Simulation summary

compound; symmetry; system; method; remark; result; measured
zinc blende aluminum arsenide; F-43m; (1 1 0) face, 4.1 Å thick; HSE06; -; computed VBM–CBM gap 2.66 eV; bulk AlAs (zinc blende, F-43m): band gap 2.2 eV (300 K)
corundum-type lutetium(III) sulfide; -; (0001) face, 12.0 Å thick; LDA; -; ionization potential 7.27 eV; -
Ga5P2As3; R3m; bismuth substitutional on arsenic (site 2 of 3), site fraction 1/12; PBE0+D4; -; "computed widest gap in the density of states around EF 1.915 eV; computed ε(lowest unoccupied) − ε(highest occupied) 1.915 eV"; undoped GaAs0.6P0.4 (alloy, F-43m): band gap 1.91 eV (300 K)
silver pertechnetate; I4_1/a; (0 0 1) face, 11.1 Å thick; PBE; -; surface energy per unit area 0.13 J m⁻²; -
rock-salt TiN; Fm-3m; (001) surface, 12.8 Å film; PBE; -; vacuum work function 2.91 eV; TiN (Fm-3m): work function 4.6 eV
YCI; C2/m; freestanding sheet, 1-layer; rev-vdW-DF2; -; computed VBM–CBM gap 0.00 eV; bulk YCI (C2/m): band gap 0 eV (a metal, no gap)
NiRhCuAl; Pmm2; -; r2SCAN; -; "average DOS within approximately ±0.2 eV of the Fermi level 0.809 states/eV per atom; average band velocity magnitude at EF 2.883 10⁵ m/s"; -
Ag4Cu4Zn3Cd; Pmm2; -; PBEsol; -; average DOS within approximately ±0.4 eV of the Fermi level 0.340 states/eV per atom; -
Li16Nb2N8O; R-3; neutral O interstitial, 27-atom cell, from the pure elements; MACE-MPA-0 (machine-learned potential); -; formation energy -0.41 eV; -
PtPdSi; I-4m2; neutral Si-on-Pt antisite, under +3% of biaxial strain in the (001) plane, 24-atom cell, from the pure elements; PBEsol; -; formation energy 2.00 eV; -
InGaSb2; P3m1; -; SevenNet-l3i5 (machine-learned potential); -; min. optical phonon freq. at Γ (imag. as negative) 35.51 cm⁻¹; -
AlTaO4; C2/m; (001) surface, 12.3 Å film; HSE03; -; electron affinity 2.51 eV; -
3R-copper indium oxide; -; -; PET-MAD-S 1.6+D3(BJ) (machine-learned potential); -; atomic volume 13.5 Å3/atom; volume 13.60 Å³/atom (diffraction)
ScTaMo4; F-43m; hafnium substitutional on scandium, site fraction 1/4; PET-OMAD-S (machine-learned potential); -; substitution energy E_sub -0.32 eV; -
B1 hafnium mononitride; -; -; PBE; -; computed VBM–CBM gap 0.00 eV; band gap 0 eV (a metal, no gap)
BaClBr; P4/nmm; (1 0 0) face, 7.4 Å thick; PET-OMAD-S (machine-learned potential); -; surface energy per unit area 0.26 J m⁻²; -
Sb4Se3Te3; C2/m; (0 1 0) face, 6.2 Å thick; PBEsol; -; surface energy per unit area 0.51 J m⁻²; -
L10 PtZn; P4/mmm; (1 1 0) face, 12.2 Å thick; LDA; doubtful: it includes the strain energy of another functional's geometry; surface energy per unit area 2.33 J m⁻²; -
yttrium oxyiodide; P4/nmm; -; PBE+D3(BJ); -; "lattice parameter a 3.915 Å; unit-cell edge length c 9.097 Å; calculated density 5.523 g cm⁻³; mean NN distance 2.612 Å; mean layer spacing 9.097 Å"; a = 3.92 Å
BaAg2As2; I4/mmm; neutral silver-on-arsenic antisite, supercell of 25 atoms; PBE; -; "average displacement of first-nearest-neighbor atoms away from the defect site -0.020 Å; maximum atomic displacement in the host lattice 0.095 Å"; -
CdHgZnS3; Imm2; -; PET-OMAD-S+D3(BJ) (machine-learned potential); -; min. optical phonon freq. at Γ (imag. as negative) 28.36 cm⁻¹; -
half-Heusler NiMnSb; F-43m; -; PW91; -; "average DOS within approximately ±0.4 eV of the Fermi level 0.273 states/eV per atom; maximum local spin moment 3.849 μ_B"; ordered moment 3.85 μB (for Mn, XMCD sum rules)
MoSeTe; P63mc; -; PBE; -; harmonic average of the effective mass of holes over crystal directions 1.072 m₀; -
CuSn4; Ccce; (1 1 0) face, 11.1 Å thick; WC; -; surface energy per unit area 0.65 J m⁻²; -
LaAl2Pb2; P-3m1; (10-11) face, 3.6 Å thick; LDA; -; average DOS within approximately ±0.2 eV of the Fermi level 0.684 states/eV per atom; -
Bi3SbSe3Te3; Pm; -; PBE+D3(BJ); -; ΔEf -0.26 eV/atom; -
thallium indium disulfide; I222; -; r2SCAN; -; "calculated density 6.077 g cm⁻³; mean NN distance 2.718 Å; lattice parameter a 6.769 Å; unit-cell parameter b 7.854 Å; unit-cell edge length c 7.881 Å; average distance from Tl to its 4 nearest neighbors 2.967 Å"; -
WMoS2Te2; -; sheet, under +2.4% of biaxial strain in its plane; LDA; -; electron affinity 4.22 eV; -
SnPbGe2Se4; Pm; -; PBEsol; -; harmonic average of the effective mass of holes over crystal directions 0.341 m₀; -
MgCdCl4; C2/m; freestanding sheet, number of layers: 3; PBEsol+D3(BJ); -; ionization potential 7.86 eV; -
Ta2NbGe6; C222; (0 0 1) face, 13.5 Å thick; PBEsol; -; average DOS within approximately ±0.2 eV of the Fermi level 0.647 states/eV per atom; -
CoIr2; P-3m1; (0001) face, 19.1 Å thick; PBEsol; -; surface energy per unit area 2.25 J m⁻²; -